DFT results

crystal & symmetry & case & measured & functional & remark & result \\
\hline
GeHfO2S & P4/mmm & - & - & PBE & doubtful: it includes the strain energy of another functional's geometry & E_f -1.77 eV atom⁻¹ \\
TaSTe & - & isolated sheet, biaxial in-plane strain ε = +2% & - & SevenNet-0 (machine-learned potential) & - & ΔE vs. the undeformed cell 3.512 meV atom⁻¹; mean in-plane stress (σ_xx + σ_yy)/2 (negative in compression) 0.772 N/m \\
Sr₂Cu₂SiGe & Pmm2, #25 & - & - & PET-OMat-S (machine-learned potential) & - & lowest q = 0 optical phonon frequency ν_opt (minus sign if imaginary) 86.84 cm⁻¹ \\
α-cobalt & - & +1.6% (0001) biaxial strain & - & AM05 & without LO-TO splitting & ω_max(Γ) 273 cm⁻¹ \\
2H-tungsten ditelluride & - & - & - & r2SCAN+rVV10 & doubtful & hole eff. mass (directional harmonic avg.) 0.493 mₑ \\
NbS₂ (niobium disulfide) & - & isolated sheet & - & LDA (VWN) & - & average DOS within approximately ±0.2 eV of the Fermi level 0.883 states/eV per atom \\
In₃AlGa₂Se₆ & - & isolated sheet, biaxial in-plane strain ε = +1.2% & - & HSE06@PBE & - & calculated E_g^dir 2.427 eV \\
LuS (lutetium monosulfide) & P6₃mc, #186 & - & LuS (Fm-3m): formation enthalpy = -416.6 kJ/mol (powder, 298 K, Knudsen effusion mass spectrometry with Gibbs-Duhem integration) & PET-OMAD-S (machine-learned potential) & - & E_f -1.49 eV atom⁻¹ \\
MnFe₂CoB₂ & Cmm2, #35 & - & - & r2SCAN & doubtful & mean atomic volume 9.2 A^3/atom \\
MgNiFe4O8 & R3m & -2.4% biaxial strain in the (0001) plane & MgNiFe4O8 (alloy, Fd-3m): saturation moment per atom = 0.2132 μB (nanostructure, 5 K, SQUID saturation magnetization) & HSE06 & not the ground state & magnetic moment 1.57 μB per atom \\
Hf₂ZrTiO₈ & P-42m, #111 & -0.75% (001) biaxial strain & - & PBEsol & - & mean atomic volume 10.6 A^3/atom \\
NaLaZr₂O₆ & P4/mmm, #123 & - & - & revPBE & - & calculated E_g^dir 3.382 eV \\
CoRh₃ & Cmmm, #65 & - & - & vdW-DF-C09 & - & magnetic moment 0.54 μB per atom \\
Ba₂ZrTiO₆ & P4/mmm, #123 & +2.4% strain along [110], no Poisson relaxation & - & rigid-ion Morse (force field) & - & ΔE vs. the undeformed cell 7.100 meV atom⁻¹; stress along the uniaxial loading direction (positive for tension) 6.667 GPa \\
MgPb & R-3m & on the lattice of InPb & - & PBEsol & doubtful & mean Fermi speed 11.17 10⁵ m/s \\
Na₂ScCoF₇ & C2/m, #12 & - & - & PBE+U & - & magnetic moment 0.00 μB per atom \\